{"formula": "caesium silver antimony bromide double perovskite", "sg": "No. 225", "case": "point defect V_Br^×, at the Br-rich extreme", "xc": "r2SCAN+rVV10", "formation energy [eV]": 2.3}
{"formula": "Mg3HgTe4", "sg": "No. 215", "xc": "HSEsol", "formation energy [eV per atom]": -0.8}
{"formula": "Ba2PtAu2", "sg": "No. 12", "xc": "r²SCAN", "bulk modulus [GPa]": 48}
{"formula": "MgZn3O4", "sg": "No. 63", "xc": "r²SCAN", "density [g/cm³]": 4.79, "energy above competing phases [meV/atom]": 55, "cohesive energy [eV/atom]": 4.10}
{"formula": "In2P2Se3S5", "sg": "No. 3", "xc": "HSE06+D3", "calculated least direct gap [eV]": 3.00, "calculated band gap with spin-orbit coupling [eV]": 2.74, "density [g/cm³]": 3.91, "energy above competing phases [meV/atom]": 26}
{"formula": "Sr2Al2Ge2Te", "sg": "No. 166", "xc": "r²SCAN", "shear modulus [GPa]": 36, "Young's modulus [GPa]": 88}
{"formula": "BCN", "sg": "No. 6", "xc": "HSE", "calculated band gap [eV]": 1.0}
{"formula": "1T-CrTe2", "sg": "P-3m1", "xc": "r2SCAN+rVV10", "volume [Å³ per atom]": 26}
{"formula": "AgAlS2 (silver aluminum disulfide)", "sg": "No. 33", "xc": "r2SCAN+rVV10", "volume [Å³ per atom]": 21, "expt.": "AgAlS2 (P3m1): volume 18.14 Å³/atom (diffraction)"}
{"formula": "ZrMo3N6", "sg": "No. 31", "case": "(010) facet", "xc": "r²SCAN", "work function [eV]": 7.0}
{"formula": "NiV2O6 (nickel(II) metavanadate)", "sg": "No. 2", "case": "(110) facet", "xc": "r2SCAN+U", "surface energy [J/m²]": 0.6}
{"formula": "AgAl4O7", "sg": "No. 12", "xc": "GGA-PBEsol", "share of the equilibrium shape on its main form of face [%]": 68, "elongation of the equilibrium shape": 1.03}
{"formula": "Ti4VC2N3", "sg": "No. 166", "xc": "r²SCAN", "density [g/cm³]": 5.40, "energy above competing phases [meV/atom]": 18, "cohesive energy [eV/atom]": 6.78, "states at Fermi level [per eV per atom]": 0.32}
{"formula": "Ba4CaGe2", "sg": "No. 15", "xc": "GGA-PBEsol", "density [g/cm³]": 4.59, "energy above competing phases [meV/atom]": 46, "states at Fermi level [per eV per atom]": 0.17}
{"formula": "Cs2As6Te", "sg": "No. 1", "xc": "r2SCAN+rVV10", "share of the equilibrium shape on its main form of face [%]": 17, "flatness of the equilibrium shape": 1.05, "elongation of the equilibrium shape": 1.05, "sphericity of the equilibrium shape": 0.94}
{"formula": "W7O16", "sg": "No. 44", "xc": "r2SCAN+U", "largest atomic moment [μB]": 1.35, "magnetisation [T]": 0.42, "size of the spin polarisation at Fermi level [%]": 100, "lead of parallel spins over the best other order [meV per magnetic atom]": 14}
{"formula": "AlSeI", "sg": "No. 62", "case": "point defect Be_Al", "xc": "r2SCAN+rVV10, against HSE06's band edges", "defect's acceptor level, above the valence-band top [eV]": 0.82, "defect's deepest level, from the nearer band edge [eV]": 0.82, "defect's classical barrier to capture [eV]": 0.96}
{"formula": "CaAg2(CO3)2", "sg": "No. 148", "xc": "the study of doping limits (r2SCAN, against HSE06's band edges)", "n-type doping limit below the conduction-band bottom [eV]": 1.26, "p-type doping limit above the valence-band top [eV]": 0.95}
{"formula": "TiVB3", "sg": "Cmcm", "xc": "r²SCAN", "formation energy [eV per atom]": -1.0}
{"formula": "NaSbN2", "sg": "I-42d", "xc": "r2SCAN+rVV10", "magnetic moment [μB per atom]": 0.0}
{"formula": "La2Ti2Si2O11", "sg": "No. 14", "xc": "r²SCAN", "magnetic moment [μB per atom]": 0.0}
{"formula": "Ca2ZnO3", "sg": "No. 36", "xc": "r²SCAN", "remark": "or more", "hole mass in the heaviest direction [mₑ]": 50}
{"formula": "VP2O6", "sg": "No. 15", "xc": "r2SCAN+U", "volume [Å³ per atom]": 12}
{"formula": "Ga2Hf5N3", "sg": "R-3m", "xc": "r²SCAN", "volume [Å³ per atom]": 15}
{"formula": "MoIr5Pt2", "sg": "No. 166", "xc": "r²SCAN", "volume [Å³ per atom]": 15}
{"formula": "EuPd15Se32", "sg": "No. 1", "xc": "r2SCAN+rVV10", "density [g/cm³]": 6.62, "energy above competing phases [meV/atom]": 43, "cohesive energy [eV/atom]": 3.60}
{"formula": "B3C26N3", "sg": "R3m", "xc": "r2SCAN+D4", "barrier to sliding [meV/Å²]": 0.74, "barrier to sliding, at the harder gap if there are two [meV/Å²]": 0.74}
{"formula": "Cs2TiTe3", "sg": "No. 12", "xc": "r2SCAN+rVV10", "volume [Å³ per atom]": 45}
{"formula": "SmRu2Si2", "sg": "No. 129", "case": "(103) facet", "xc": "r²SCAN", "work function [eV]": 4.1}
{"formula": "Na3CuNb2Sb2O12", "sg": "No. 2", "xc": "HSE", "calculated band gap [eV]": 1.8}
{"formula": "Ag2SiTe2Se", "sg": "No. 36", "case": "(100) facet", "xc": "r2SCAN+rVV10", "semilocal electron affinity [eV]": 4.07, "semilocal ionisation energy [eV]": 4.90}
{"formula": "NdScSi", "sg": "No. 139", "xc": "r2SCAN+rVV10", "volume [Å³ per atom]": 24}